Calculated properties

Calculations on Pt₂Bi (P4/nmm) (ε_biax = +1% in the (100) plane, all other strains zero) with GGA-PBE yield a density of states within about 0.2 eV of the Fermi energy of 0.516 states/eV per atom, an E_strained − E_unstrained of 3.360 meV/atom and a mean in-plane stress (negative in compression) of 2.590 GPa. Calculations on ordered Ge₀.₃₁₂₅Si₀.₆₈₇₅ (Pm) ((001) in-plane biaxial strain of -0.5%) with PBE0@PBE yield a theoretical band gap of 1.58 eV. With r²SCAN, we obtain for NaYNi₂F₈ (I422) a maximum spin magnetic moment on a single atom of 1.770 μ_B. With r²SCAN, we obtain for LaSO (Cmce) (-0.75% biaxial strain in the (001) plane) a lattice constant a of 13.15 Å, a length of lattice vector b of 5.900 Å, a c of 5.972 Å, a density of 5.359 g/cm^3, an average nearest-neighbour interatomic distance of 2.285 Å and a shortest bond length from La to its first coordination sphere of 2.383 Å. Experimentally, LaSO (Cmce) has a = 13.215, b = 5.943, c = 5.938 Å (diffraction, on the paper's own axes). Calculations on ScAl₂GaO₆ (R3) with r²SCAN yield a lattice constant a of 4.953 Å, a c of 13.52 Å, a density of 4.591 g/cm^3 and an average nearest-neighbour interatomic distance of 1.898 Å. With HSE06@PBE, we obtain for Sn2GeSiO8 (Imm2) (-3.6% biaxial strain in the (001) plane) a theoretical band gap of 3.45 eV. With rSCAN, we obtain for VHfTaC₃ (P-3m1) (uniaxially strained by +1.6% along [0001]) a density of states within about 0.4 eV of the Fermi energy of 0.338 states/eV per atom. With MACE-MPA-0 (machine-learned potential), we obtain for ordered Pt₂Ge₀.₅Si₀.₅ (Pmmn) (remark: doubtful: it relaxed to a cell whose proportions differ from the given one's by over 8%) an atomic volume of 15.4 Å³ per atom. With r2SCAN+D3(BJ)-ATM, we obtain for CaSrTi2O6 (Amm2) (-2% biaxial strain in the (001) plane) a hole eff. mass (directional harmonic avg.) of 1.249 m_0, an E_strained − E_unstrained of 11.59 meV/atom and a mean in-plane stress (negative in compression) of -8.147 GPa. Calculations on CsBaSb4 (Pm) with revPBE+D3(BJ) yield an atomic volume of 38.1 Å³ per atom. Calculations on AlVO₂Se₂ (P-6m2) (at 6 gigapascals) with PBE+D3(BJ) yield an atomic volume of 13.5 Å³ per atom. Calculations on Mg4SeTe3 (P3m1) (-0.75% biaxial strain in the (0001) plane) with HSE06@PBE yield a theoretical E_g (direct) of 2.686 eV.